GGA-PBEsol gives scandium indium oxide (ScInO₃) (R3c, rhombohedral) (-1.2% (0001) biaxial strain) a total energy per atom referenced to zero strain of 3.722 meV atom⁻¹ and a direction-averaged in-plane stress σip (positive for tension) of -3.996 GPa.
MACE-MPA-0 (machine-learned potential) predicts that GeSi₃O₈ (P321, trigonal) has an energy relative to the ordered P3 structure of -0.047 meV atom⁻¹.
SCAN predicts that alpha-molybdenum disilicide (I4/mmm, tetragonal) has a N(E) within ~0.2 eV of EF of 0.063 states/eV per atom and a total energy with respect to the P6222 structure of -36.82 meV atom⁻¹.
r²SCAN+rVV10 predicts that CsCl-type HfRu has an enthalpy of formation of -0.90 eV/atom. As measured, it has a formation enthalpy of -183.6 kJ/mol (calorimetry).
rigid-ion Morse (force field) gives zirconium titanate (ZrTiO₄) (Cmmm, orthorhombic) ([100]–[010] shear strain: +1.5%) a frequency of the lowest Γ-point optical mode (negative values denote imaginary frequencies) of 179.4 cm^-1.
GGA-PBEsol gives BST50 (BaSrTi₂O₆) (Fm-3m, cubic) (+1.5% biaxial strain parallel to (111), zero out-of-plane strain) a total energy per atom referenced to zero strain of 6.789 meV atom⁻¹ and a direction-averaged in-plane stress σip (positive for tension) of 6.217 GPa.
PBE+D3(BJ) predicts that HfV4S5Se5 (P3m1) (at 1 GPa) has a largest atomic spin magnetic moment of 0.915 μ_B.
GGA-PBE predicts that Pt₅Al₃ intermetallic (Pbam, orthorhombic) (+2.4% biaxial strain parallel to (001), zero out-of-plane strain) has a N(E) within ~0.4 eV of EF of 0.280 states/eV per atom.
GFN1-xTB (tight binding) gives Ga3AlO6 (Cm) (+2% uniaxial strain along [010], other dimensions held) a total energy per atom referenced to zero strain of 2.846 meV atom⁻¹ and a uniaxial tensile stress (negative in compression) of 4.051 GPa.
mBJ predicts that TiSiC2 (P63mc) (+1.5% biaxial strain in the (0001) plane) has an electron effective mass m* of 0.44 m_0.
LDA gives TiReS₃Se (P3m1, trigonal) (-3% (0001) biaxial strain) a calculated E_gap of 0.00 eV.
TPSS gives tungsten zirconium tin sulfide (WZr₂SnS₈) (C2/m, monoclinic) a N(E) within ~0.4 eV of EF of 0.322 states/eV per atom.
GGA-PBE predicts that Nb₄W₃Mo intermetallic (Pm, monoclinic) has an atomic volume of 16.9 Å^3/atom.
revPBE+D3(BJ) gives hexagonal Li3P (P63/mmc) (+1% biaxial strain in the (0001) plane) a calculated E_gap of 0.66 eV.
GGA-PBE gives a sheet of niobium ditelluride (NbTe₂) (remark: doubtful: it includes the strain energy of another functional's geometry) an enthalpy of formation of -0.41 eV/atom.
vdW-DF predicts that Mo₂SSe₃ (P3m1, trigonal) has an atomic volume of 22.3 Å^3/atom.
SCAN gives γ-nickel a magnetization M of 0.71 μB/atom. As measured, it has a saturation moment per atom of 0.606 μB (fcc, 0 K).
GGA-PBEsol gives TaCuAl intermetallic (Amm2, orthorhombic) (P = 4 GPa) a N(E) within ~0.4 eV of EF of 0.557 states/eV per atom.
HSE06 predicts that a sheet of hafnium diselenide (HfSe₂) (lattice parameters set to HfS₂ values) has a calculated E_gap of 0.84 eV.
GGA-PBEsol predicts that sulfur (S) (P3₁21, trigonal) has an atomic volume of 24.8 Å^3/atom. In the lab, S (Fddd) shows a volume of 25.76 Å³/atom (298 K, diffraction).
LDA (VWN) gives VCl (Fm-3m) (remark: not the ground state) a calculated E_gap of 0.00 eV.
GGA-PBEsol predicts that B2 cobalt aluminide has a bulk modulus K of 194 GPa. Measurements on it find a bulk modulus of 162 GPa.
HSE06 predicts that calcium cadmium cobalt oxide (CaCdCo₄O₈) (F-43m, cubic) has a calculated E_gap of 3.67 eV.
PW91 gives PdFe₃ intermetallic (C2/m, monoclinic) (remark: not the ground state) a calculated E_gap of 0.00 eV.